Compound, Symmetry, Case, Theory, Remark, Result, experimental value
Zr3GeO8, I-42m, -, PBEsol, -, mass per unit volume 6.04 g/cm³, -
Nb2B, Cmcm, -, B3LYP, -, total magnetic moment per atom 0.00 μB per atom, -
SrAg4Cd2 intermetallic, P42/mnm, -, r2SCAN, -, V/N 21.4 A^3/atom, -
MgTeO4, P21/c, -, r2SCAN, -, DOS effective mass of electrons m_de 0.449 m0; m*_e along the lightest axis 0.40 m0; effective electron mass m_n* in the direction of largest mass 0.567 m0; interband spacing to the next-higher band at the electron band edge 3.27 eV; valence-band DOS effective mass 1.954 m0; m_h* along the lightest direction 1.636 m0, -
cesium palladium hydride (Cs2PdH4), P42/mnm, -, r2SCAN+rVV10, -, formation energy -0.35 eV/atom, -
CuAsTe, P21/m, -, rev-vdW-DF2, -, calculated E_g 0.00 eV, -
barium nickel platinum oxide (Ba2NiPtO6), P-3m1, -, r2SCAN+U, -, Raman shift of the most intense peak 497 cm-1; Raman scattering efficiency of the strongest peak above 50 cm⁻¹ 1931.2 10⁻⁹ per cm and steradian; total Raman scattering efficiency above 50 cm⁻¹ (excluding LO modes) 4879.3 10⁻⁹ per cm and steradian; integrated intensity of the dominant Raman line normalised to the sum over all lines above 50 cm⁻¹ (LO lines excluded) 40 %; frequency of the highest optical mode at q = 0 neglecting LO–TO splitting 635 cm-1, -
potassium nitrate, R3m, -, "the Bethe-Salpeter equation (on r2SCAN's bands, from G0W0's gap)", -, "calculated E_opt (lowest bright exciton, QP gap from G0W0) 6.68 eV", -
zirconium molybdenum germanide (ZrMoGe), Pnma, element: Ge, "PBEsol, harmonic", -, "lowest Γ-point optical phonon frequency (PBEsol, negative if imaginary) 104 cm-1; highest Γ-point phonon frequency without LO-TO splitting (PBEsol) 302 cm-1; PBEsol-calculated frequency of the lowest-lying cell-doubling phonon (negative for an unstable mode) 66 cm-1; most negative phonon frequency (PBEsol, 0 if no imaginary modes) 0 cm-1; maximum phonon frequency (PBEsol) 302 cm-1; mean vibrational frequency calculated with the PBEsol functional 192 cm-1", -
Ba2HoTaO6, I4/m, (100) surface, r2SCAN, -, specific surface energy 1.28 J m-2, -
Lu7Y2Pd6Cu intermetallic, P4mm, -, r2SCAN, -, V/N 21.6 A^3/atom, -
Cs2MgGeSe4, I-42m, -, G₀W₀@r2SCAN, -, "minimum direct G0W0 band gap (r2SCAN starting point) 3.96 eV; ΔE_g (direct minus fundamental, G0W0 from r²SCAN) 0.10 eV", -
barium indium bromide (BaIn2Br4), P21/m, -, r2SCAN+rVV10, -, formation energy -1.47 eV/atom, -
ilmenite-type TiSnO3, R-3, -, r2SCAN+rVV10, -, electron effective mass m* 1.87 m0, -
strontium gallium hafnium nitride (Sr2GaHf2N5), P3m1, -, r2SCAN+rVV10, -, electron effective mass m* 0.50 m0, -
paraelectric antimony sulfoiodide, -, -, r2SCAN+D4, -, V/N 30.6 A^3/atom, volume = 29.73 Å³/atom (diffraction)
Pt4Ag4Hg intermetallic, I4/mmm, -, r2SCAN, -, V/N 16.6 A^3/atom, -
RbNi2CoO6, P-31m, -, r2SCAN+U, -, total magnetic moment per atom 0.00 μB per atom, -
NaPb2SbS4, Cm, -, r2SCAN, -, calculated E_g 1.06 eV, -
Sc4CS3, Cmmm, -, r2SCAN, -, total magnetic moment per atom 0.00 μB per atom, -
strontium palladium silicide (SrPd2Si2), I4/mmm, -, "r2SCAN, for the best-conducting or the mean polarisation", -, lowest plasmon energy (best-conducting or mean polarization) 14.33 eV, -
Be4WO7, F-43m, -, HSE06, -, calculated E_g (direct) 4.15 eV, -
LiTiNi2, Fm-3m, "wavelength: 350, thickness: 10", "PBEsol, for the best-conducting or the mean polarisation", above a zero of ε1 at 1.36 eV that is too damped to count, lowest plasmon energy (best-conducting or mean polarization) 9.32 eV, -
TlSiH2Br, P21/m, -, r2SCAN+rVV10, -, mass per unit volume 4.56 g/cm³; decomposition energy ΔE_d (compound minus competing phases) 64 meV atom⁻¹; crystal binding energy relative to isolated atoms 2.98 eV/atom, -